HfNiCuIn (space group P-3m1), Sc substituting for Hf, 1 in 8
functional: HSE06
remark: doubtful: it includes the strain energy of another functional's geometry
substitution energy: -0.4 eV

(110) monoclinic Cl1 O2 Sb1 Sr1 surface (space group P21/m), 10.5 Å thick film
functional: HISS
valence band maximum below the vacuum level: 7.0 eV

As1 Sn3 Te2, slab model of the (110) surface, thickness: approx. 12 Å, indexing: ordered cell
functional: HSE12s
calculated VBM–CBM gap: 0.0 eV

rhombohedral Ag3 Au3 O4 (space group R-3m)
functional: PBEsol
near-Fermi-level density of states (DOS, window half-width ≈ 0.4 eV): 0.486 states/eV per atom
enthalpy of mixing ΔH_mix from the R-3m end members Ag3O2 and Au3O2: -1.981 meV per atom

rhenium ditelluride (ReTe2), neutral tellurium vacancy (site 2 of 4) in a sheet, periodic cell with 36 atoms
functional: HSE06
out-of-plane distance between the outermost atoms: 4.184 Å
average outward breathing displacement of the defect's nearest neighbours: -0.059 Å
max. displacement of host atoms: 0.224 Å

tetragonal Ag2 Mg1 Se4 Sn1 (space group I-4)
functional: B1WC
calculated widest DOS gap near the Fermi level EF: 1.194 eV
calculated E_LUMO − E_HOMO: 1.194 eV

tetragonal La2 Ni3 Rh1 Si4 (space group P-4m2)
functional: PBEsol
near-Fermi-level density of states (DOS, window half-width ≈ 0.4 eV): 0.577 states/eV per atom

(100) tetragonal Ag2 Ba1 Bi2 surface (space group P4/nmm), 9.9 Å thick film
functional: HSE12s
remark: doubtful: it includes the strain energy of another functional's geometry
surface energy σ: 0.6 J m⁻²

tetragonal aluminum antimonide (AlSb) (space group P42/mnm)
functional: r2SCAN
average volume per atom: 31 Å3/atom
observed: AlSb (F-43m): volume = 28.86 Å³/atom (diffraction)

infinite-layer SrCuO2 (space group P4/mmm), arsenic substituting for copper, substituted fraction x = 1/8
functional: HSE06
near-Fermi-level density of states (DOS, window half-width ≈ 0.4 eV): 0.120 states/eV per atom

post-perovskite magnesium metasilicate, rhenium substituting for magnesium, with 16.7% rhenium
functional: HSE06
remark: doubtful: the result may have an error that comes from the set-up or the analysis
average bond length at the dopant site (8 nearest neighbors): 2.297 Å

monoclinic C5 Mo1 Ta2 Zr2 (space group C2/m), phosphorus substituting for carbon (next to 6 Ta), substituted fraction x = 1/15
functional: rev-vdW-DF2
near-Fermi-level density of states (DOS, window half-width ≈ 0.4 eV): 0.273 states/eV per atom